Calculated properties

Pd₃Zn₈ (C2/m) was studied in r2SCAN meta-GGA, where its real dielectric function ε1(633 nm) equals -10 and its absorptive part ε2 of the complex permittivity for 633 nm light equals 15.
Na₃PSb₂Sr₃ (P6̄2m) was studied in HSE06 hybrid DFT, where its calculated direct band gap equals 1.79 eV, its calculated band gap including spin-orbit coupling equals 1.71 eV and its calculated minimum direct band gap with spin-orbit coupling equals 1.71 eV.
Within r2SCAN meta-GGA, Y2RhIrIn4 (Amm2) is found to have an average QTAIM atomic volume of Y of 16.5 Å³, an average QTAIM atomic volume of Rh of 23.6 Å³, an average QTAIM atomic volume of Ir of 26.6 Å³ and an average QTAIM atomic volume of In of 22.7 Å³.
Measurements on B6Ca (Pm-3m) find a band gap of 1.15 eV (cubic hexaboride, single crystal, ARPES combined with RIXS and x-ray absorption). Within r2SCAN meta-GGA, B₆Ca (Pm3̄m) is found to have a calculated band gap of 0.00 eV.
Within r2SCAN meta-GGA, Cr₄InSe₈ (F4̄3m) is found to have an average QTAIM atomic volume of In of 20.9 Å³, an average QTAIM atomic volume of Cr of 10.8 Å³ and an average QTAIM atomic volume of Se of 29.3 Å³.
CuMn₂Zr₃ (P4/mmm) was studied in r2SCAN meta-GGA, where its volume equals 18.5 Å³ per atom.
C₄H₁₄CdCl₄N₂ (P2₁/c) was studied in r²SCAN+rVV10, where its electron effective mass me* at 6° from c equals 0.60 m₀, its me* along b equals 0.64 m₀ and its conduction-band effective mass 6° off the bc-plane normal equals 2.4 m₀.
Within r2SCAN meta-GGA, Ca8PdCu2 (Cm) is found to have an absolute value of the nuclear quadrupole coupling constant of copper of 17.9 MHz and a highest-frequency Cu NQR line of 9.48 MHz.